compound, space group, system, measured, functional, result
BiMgNa, "R3̄m, #166", -, -, PBEsol+D3(BJ), calculated min. direct gap 0.242 eV
chalcopyrite copper aluminum ditelluride, -, at 1.5 GPa, CuAlTe2 (I-42d) at ambient pressure: band gap = 2.06 eV, HSE06, calculated min. direct gap 2.232 eV
Ba₃SSe₂, "Immm, #71", -, -, LDA, calculated min. direct gap 1.878 eV
Al₂AgNaS₄, "I4̄, #82", -2% biaxial strain in the (001) plane, -, r2SCAN+D3(BJ), calculated min. direct gap 3.320 eV
ScSeF, "P6₃/mmc, #194", -, -, TASK, calculated min. direct gap 1.817 eV
MgRb₂Cl₂Br₂, "I4/mmm, #139", -, -, HSE06, calculated min. direct gap 5.636 eV; hole effective mass (harmonic mean over directions) 1.940 m0
MgGeSb₂O₈, "C2/m, #12", -, -, DD-RSH-CAM, calculated min. direct gap 4.173 eV
Al₂InBN₄, "P4̄2m, #111", +3.6% uniaxial strain along [001], -, DD-PBE0, calculated min. direct gap 3.463 eV
Mg₄CdS₄Se, "R3m, #160", -, -, HSE06, calculated min. direct gap 2.640 eV
K2MgGeSe4, I-42m, -, -, HSE06, calculated min. direct gap 3.005 eV
ZrSn3S7Se, P3m1, -, -, HSE06, calculated min. direct gap 1.985 eV
PbHgS2, P3m1, on the lattice of CdHgS2, -, HSE12, calculated min. direct gap 1.699 eV